{"formula": "Sb2SeTe2", "sg": "R3m, #160", "case": "+1% strain applied along the [1-100] axis", "xc": "LDA", "calculated E_g [eV]": 0.16, "lab value": "unstrained Sb2SeTe2 (alloy, R-3m): band gap = 0.24 eV (300 K, infrared transmission)"}
{"formula": "AlB2N3", "sg": "Cmcm, #63", "xc": "HSE06@PBE", "calculated E_g [eV]": 4.11}
{"formula": "BaPCl", "sg": "Cc, #9", "case": "under biaxial strain of -3% in the (001) plane, other dimensions fixed", "xc": "HSE06@PBE", "calculated E_g [eV]": 1.60}
{"formula": "Ba2ZrSnO6", "sg": "P4/mmm, #123", "xc": "HSE06@PBE", "calculated E_g [eV]": 4.02, "lab value": "BaZr0.5Sn0.5O3 (alloy, Pm-3m): band gap = 4.2 eV (UV-vis diffuse reflectance at room temperature)"}
{"formula": "SiC", "sg": "Imm2, #44", "xc": "r2SCAN", "calculated E_g [eV]": 0.58, "lab value": "SiC (6H, P63mc): band gap = 3.02 eV"}
{"formula": "MgGdNi4", "sg": "F-43m, #216", "xc": "PBEsol", "calculated E_g [eV]": 0.00}
{"formula": "rock-salt LiCl", "xc": "PBEsol", "calculated E_g [eV]": 6.36, "lab value": "band gap = 9.4 eV (NaCl structure)"}
{"formula": "ZnAl2S4", "sg": "Fd-3m, #227", "xc": "HSE06@PBE", "calculated E_g [eV]": 3.41, "lab value": "band gap = 3.42 eV (spinel)"}
{"formula": "beta-GaAlO3", "case": "[001]–[010] shear strain: +6.75%", "xc": "PBE0@PBE", "calculated E_g [eV]": 6.02, "lab value": "GaAlO3 (alloy, R-3c): band gap = 6.45 eV (film, XPS energy-loss onset)"}
{"formula": "ordered HgS0.5Se0.5", "sg": "Pmm2, #25", "case": "with the lattice vectors of Pb2SSe", "xc": "vdW-DF2", "calculated E_g [eV]": 0.00}
{"formula": "ordered Sn0.25Si0.25Ge0.5", "sg": "Fmm2, #42", "case": "(001) plane strained biaxially by +3%", "xc": "optB88-vdW", "calculated E_g [eV]": 0.00}
{"formula": "ordered Ge0.625Si0.375", "sg": "P3m1, #156", "case": "-3.6% strain applied along the [0001] axis", "xc": "GFN1-xTB (tight binding)", "calculated E_g [eV]": 0.00}
{"formula": "ordered PtS0.5Te0.5", "case": "atomically thin sheet, uniaxial ε = -0.5% along the shortest lattice translation", "xc": "LDA", "calculated E_g [eV]": 0.00}
{"formula": "Fe2P-type Mn2P", "sg": "P-62m, #189", "case": "with the lattice vectors of Ru2P", "xc": "WC", "calculated E_g [eV]": 0.00, "lab value": "unstrained Mn2P (P-62m): band gap = 0 eV (a metal, no gap)"}
{"formula": "K5CuS3", "sg": "P-62m, #189", "case": "with the lattice vectors of K5NaS3", "xc": "PBE", "calculated E_g [eV]": 0.54}
{"formula": "ordered GeS0.5Se0.5", "case": "atomically thin sheet, +1.2% equibiaxial in-plane strain", "xc": "HSE06@PBE", "calculated E_g [eV]": 1.87}
{"formula": "Ga6P5As", "sg": "Cm, #8", "xc": "LDA", "calculated E_g [eV]": 1.29}
{"formula": "Al3Ta3N8", "sg": "P-6", "case": "at 5 GPa", "xc": "GLLB-SC", "calculated E_g [eV]": 2.09}
{"formula": "Fe3Ni2", "sg": "C2/m, #12", "case": "under biaxial strain of +2.4% in the (100) plane, other dimensions fixed", "xc": "PBEsol", "calculated E_g [eV]": 0.00}
{"formula": "Ba2ZnH6", "sg": "I4/mmm", "case": "on the lattice of Pb2ZnH6", "xc": "PBEsol", "remark": "doubtful", "calculated E_g [eV]": 0.33}
{"formula": "layered alpha-LiAlO2", "case": "under biaxial strain of +1% in the (11-20) plane, other dimensions fixed", "xc": "revPBE", "calculated E_g [eV]": 6.71}
{"formula": "GaN", "case": "under biaxial strain of +1.5% in the (0001) plane, other dimensions fixed", "xc": "HSE06@PBE", "calculated E_g [eV]": 2.96, "lab value": "unstrained GaN (P63mc): band gap = 3.5 eV (bulk)"}
{"formula": "TiPt4Te6Se4", "sg": "P3m1, #156", "case": "under biaxial strain of +2.4% in the (0001) plane, other dimensions fixed", "xc": "LDA", "calculated E_g [eV]": 0.00}
{"formula": "tetragonal PbTiO3", "sg": "P4mm", "xc": "GW (G0W0@PBE)", "calculated E_g [eV]": 3.21}
{"formula": "Sn4S5SeTe2", "sg": "Cm", "xc": "PBE", "calculated E_g [eV]": 0.00}
{"formula": "Ba2TiPbO6", "sg": "P4/mmm", "case": "at 15 GPa", "xc": "r2SCAN", "calculated E_g [eV]": 0.93}
{"formula": "GaAlB2N4", "sg": "Cm", "case": "-1% biaxial strain in the (100) plane", "xc": "HSE06@PBE", "calculated E_g [eV]": 5.48}
{"formula": "zinc-blende GaAs", "sg": "F-43m", "xc": "HSE06@PBE", "calculated E_g [eV]": 0.86, "lab value": "band gap = 1.42 eV (sphalerite, 298 K)"}
{"formula": "TiMo2ReTe8", "sg": "P-6m2", "case": "at 2 GPa", "xc": "optB88-vdW", "calculated E_g [eV]": 0.00}
{"formula": "WSiC2", "sg": "P3m1, #156", "case": "-1% strain applied along the [11-20] axis", "xc": "r2SCAN", "calculated E_g [eV]": 0.00}
{"formula": "Cu3Au-type HfRh3", "case": "(001) plane strained biaxially by -1.2%", "xc": "rev-vdW-DF2", "calculated E_g [eV]": 0.00, "lab value": "unstrained HfRh3 (Cu3Au type, Pm-3m): band gap = 0 eV (a metal, no gap)"}
{"formula": "ordered In0.5Al0.5P", "sg": "P-4m2, #115", "case": "+2% strain applied along the [001] axis", "xc": "GW (G0W0@PBEsol)", "calculated E_g [eV]": 2.09, "lab value": "In0.5Al0.5P (alloy, F-43m): smallest direct gap = 2.69 eV (film, 5 K)"}